DFT (PBE) gives Zn₂SO₄ in P2/c a volume of 14.8 Å3/atom.

DFT (PBE) gives Ga₃N₂Sb in P3m1 a volume of 17.0 Å3/atom.

r2SCAN+D3(BJ) predicts that wurtzite carborundum (initialized in the wurtzite phase) has a volume of 10.3 Å3/atom. When SiC (P63mc) is measured, the volume is 10.34 Å³/atom (diffraction).

DFT (PBE) gives LaLuAl₂O₆ in R32 ((0001) plane strained biaxially by -1.2%) a volume of 10.5 Å3/atom.

r2SCAN+rVV10 gives ordered AlAs₀.₅Sb₀.₅ in R3m a volume of 25.9 Å3/atom.

PET-OMat-S (machine-learned potential) predicts that ordered Na₀.₅Li₀.₅FeF₃ in Amm2 (under uniaxial strain of -1% in the [001] direction) (remark: doubtful: it relaxed to a cell whose proportions differ from the given one's by over 8%) has a volume of 11.7 Å3/atom.

DFT (PBE) predicts that V₃RhB₃ in Cmcm has a volume of 10.0 Å3/atom.

PBE+D3(BJ) predicts that ordered ZnS₀.₅Se₀.₅ in P3m1 ((0001) plane strained biaxially by -0.5%) has a volume of 21.4 Å3/atom.

GFN1-xTB (tight binding) predicts that Ga₆N₅P in P3m1 has a volume of 14.7 Å3/atom.

DFT (PBE) gives LaNiSn in Pnma a volume of 22.6 Å3/atom.

DFT (PBEsol) gives TaCrMo₂N₄ in P-6m2 (under uniaxial strain of -1.5% in the [11-20] direction) a volume of 9.5 Å3/atom.

DFT-LDA gives 4Hb-tantalum disulphide a volume of 17.6 Å3/atom. In the lab, TaS2 (Fmm2) shows a volume of 35.06 Å³/atom (diffraction).

optB88-vdW gives ordered Ge₁.₅Si₁.₅N₄ in Pm a volume of 11.8 Å3/atom.

DFT (PBE) predicts that ZrHfCN in Cm has a volume of 12.4 Å3/atom.

DFT (PBE) gives HfZr2CN2 in P3m1 (at 8 GPa) a volume of 11.9 Å3/atom.

DFT (PBE) predicts that Sn2GeSe3 in P-3m1 has a volume of 25.9 Å3/atom.